Calculated properties

Task: estimate the DFT (PBEsol) result for CoNiSi (Pnma).
Answer: a-axis lattice constant 4.931 angstrom, lattice parameter b 3.656 angstrom, cell parameter along the c axis 7.003 angstrom, ρ_calc 7.667 g/cm^3, mean distance to the closest neighbouring atom 2.289 angstrom and shortest interatomic distance 2.284 angstrom
In the lab, it shows a = 4.964 Å (powder, Guinier X-ray diffraction, on the paper's own axes).

Task: estimate the DFT (PBEsol) result for ordered Sn₀.₇₅Ge₀.₂₅Te (R3m).
Answer: a-axis lattice constant 8.783 angstrom and cell parameter along the c axis 10.85 angstrom

Q: What does DFT (PBE) give for zinc-blende tin monocarbide (F4̄3m)?
A: The a-axis lattice constant is 5.087 angstrom.

Q: What does DFT (PBE) give for a slab cut parallel to the (100) plane of ordered RuGe₀.₅Si₀.₅ (about 10 Å thick)?
A: The a-axis lattice constant is 4.816 angstrom, the lattice parameter b is 4.825 angstrom, the mean distance to the closest neighbouring atom is 2.451 angstrom and the vertical distance between the top and bottom atoms is 8.150 angstrom.

Q: What does DFT (PBEsol) give for CoAl₅ (P2/m)?
A: The a-axis lattice constant is 4.726 angstrom, the lattice parameter b is 2.812 angstrom, the cell parameter along the c axis is 6.482 angstrom, the ρ_calc is 3.737 g/cm^3, the mean distance to the closest neighbouring atom is 2.593 angstrom and the β (conventional cell) is 90.95 degrees.

Q: What does DFT (PBEsol) give for a slab cut parallel to the (001) plane of ordered Ga₀.₂Al₀.₈ (about 12 Å thick ({311} on the underlying cubic axes))?
A: The a-axis lattice constant is 2.859 angstrom, the lattice parameter b is 9.503 angstrom, the mean distance to the closest neighbouring atom is 2.743 angstrom and the vertical distance between the top and bottom atoms is 10.68 angstrom.

Task: estimate the DFT (PBEsol) result for Ti₂WAl₉ (P4/mmm).
Answer: a-axis lattice constant 3.968 angstrom and cell parameter along the c axis 11.68 angstrom

Q: What does DFT (PBEsol) give for TiTa₂NbCo₈ (P3m1)?
A: The a-axis lattice constant is 4.686 angstrom and the cell parameter along the c axis is 7.615 angstrom.